compound & symmetry & case & method & result & experimental value \\
\hline
ZnAu2PbSn2 & R3m & on the lattice of MgAu2PbSn2 & DFT (r2SCAN) & DOS near EF (about ±0.2 eV) 0.384 states/eV per atom & - \\
V2PbO6 & C2/m, no. 12 & (001) biaxial strain, ε = +0.5% & rev-vdW-DF2 & strain energy per atom 0.220 meV atom⁻¹; ⟨σ∥⟩ (tension positive) 0.728 GPa & - \\
matlockite-type SrFBr & P4/nmm & -3% uniaxial strain along [110] & DFT (r2SCAN) & strain energy per atom 3.519 meV atom⁻¹; uniaxial stress (tension positive) -1.610 GPa & - \\
β-NaS & P63/mmc & - & DFT-PBE & volume per atom 22.9 Å³/atom & NaS (R-3m): volume = 26.23 Å³/atom (diffraction) \\
O3-TiNaO2 & R-3m, no. 166 & keeping the CuTiO2 lattice & DFT-PBEsol & ⟨dNN⟩ 1.961 Å; Na-site bond length averaged over the 2 nearest neighbours 1.959 Å & - \\
TiCoNi2Al2 & P3m1 & +1% biaxial strain in the (0001) plane & DFT-PBEsol & volume per atom 12.2 Å³/atom & - \\
GeCo & Pm-3m, no. 221 & - & DFT-PBE & computed energy gap 0.00 eV & GeCo (P213): band gap = 0 eV (metallic, no gap) \\
CsCl-type RuSi & Pm-3m, no. 221 & - & DFT-PBE & polycrystalline Poisson's ratio ν (Hill average) 0.314; longitudinal acoustic velocity (polycrystalline average) 6.889 km s⁻¹; transverse sound velocity vt of the polycrystalline aggregate 3.587 km s⁻¹; Debye temperature from elastic wave velocities 511.7 K & - \\